DFT results

We ran MVS on Pd2Si3 (P63/mmc) (+1.2% uniaxial strain along [0001]) and found that its electronic density of states near the Fermi level (within about 0.2 eV) is 0.244 states/eV per atom.
We ran HISS+SOC on Sb3GaSe2S2Te2 (Cm, monoclinic) (remark: doubtful: it includes the strain energy of another functional's geometry) and found that its mixing enthalpy with respect to Cm Sb3GaSe4Te2 and Cm Sb3GaS4Te2 is -7.561 meV per atom.
We ran r2SCAN+rVV10 on ordered TaSi0.75Ge0.25S (I-42m, tetragonal) and found that its D_calc is 8.999 g/cm3, its mean nearest-neighbor separation is 2.546 Å, its unit-cell parameter a is 4.888 Å and its average distance from the Ta site to its 9 nearest neighbors is 2.656 Å.
When Rh2CuGe (Fm-3m, cubic) is calculated with PBEsol, the room-temperature resistivity is 6 μΩ·cm.
We ran SevenNet-l3i5 (machine-learned potential) on SrPbAlNbO6 (F-43m) and found that its enthalpy of formation is -2.5 eV per atom.
We ran PET-OMat-S (machine-learned potential) on Al2Co3RhNi2 (Fmmm, orthorhombic) and found that its VRH shear modulus G is 48.43 GPa, its E_VRH is 132.3 GPa, its maximum zone-centre phonon frequency ω_max of the modelled cell is 354.7 cm^-1, its Poisson's ratio (Hill) is 0.366, its polycrystalline longitudinal sound velocity is 5.396 km s⁻¹ and its vt (polycrystal) is 2.481 km s⁻¹.
When TaNbWAg3 (Pm, monoclinic) is calculated with r2SCAN, the average volume per atom is 17 Å³ per atom.
When TaWS2Se2 (P3m1) (+2% biaxial strain in the (0001) plane) is calculated with r2SCAN+D3(BJ), the unit-cell parameter a is 3.375 Å, the c is 12.57 Å, the D_calc is 7.862 g/cm3, the mean nearest-neighbor separation is 2.492 Å, the minimum distance from Se to its nearest neighbors is 2.554 Å and the maximum first-shell Se–neighbour separation r_max is 2.590 Å.
When CaAg (Cmcm, orthorhombic) is calculated with HSE06, the average volume per atom is 28 Å³ per atom. Experimentally, it has a volume of 27.22 Å³/atom (diffraction).
When Pd7Zn (Fm-3m, cubic) is calculated with PBEsol (remark: without LO-TO splitting), the maximum zone-center phonon frequency (no LO-TO splitting) is 248 cm^-1.
When W3Si4 (I4/mmm, tetragonal) (+1.12% shear strain between [110] and [001]) is calculated with PET-OMat-S (machine-learned potential) (remark: without LO-TO splitting), the maximum zone-center phonon frequency (no LO-TO splitting) is 414 cm^-1.
We ran r2SCAN on Ta2Pd (P4/nmm, tetragonal) (+2.25% shear strain between [001] and [100]) (remark: without LO-TO splitting) and found that its maximum zone-center phonon frequency (no LO-TO splitting) is 192 cm^-1.
When MgAs3P (Pc, monoclinic) is calculated with HSE06, the enthalpy of formation is -0.3 eV per atom.
We ran SOGGA on BaVO2H (P4/mmm, tetragonal) and found that its average volume per atom is 12 Å³ per atom.
We ran PET-MAD-S 1.6 (machine-learned potential) on Ge6S5Se (C2/m) (remark: without LO-TO splitting) and found that its maximum zone-center phonon frequency (no LO-TO splitting) is 207 cm^-1.
When ScSiTe3 (P-31m, trigonal) is calculated with PET-OMat-S+D3(BJ) (machine-learned potential), the VRH shear modulus G is 20.31 GPa, the E_VRH is 49.00 GPa, the single-crystal elastic constant C11 is 77.47 GPa, the single-crystal elastic constant C12 is 18.37 GPa, the single-crystal elastic constant C13 is 10.56 GPa and the single-crystal elastic constant C33 is 35.85 GPa.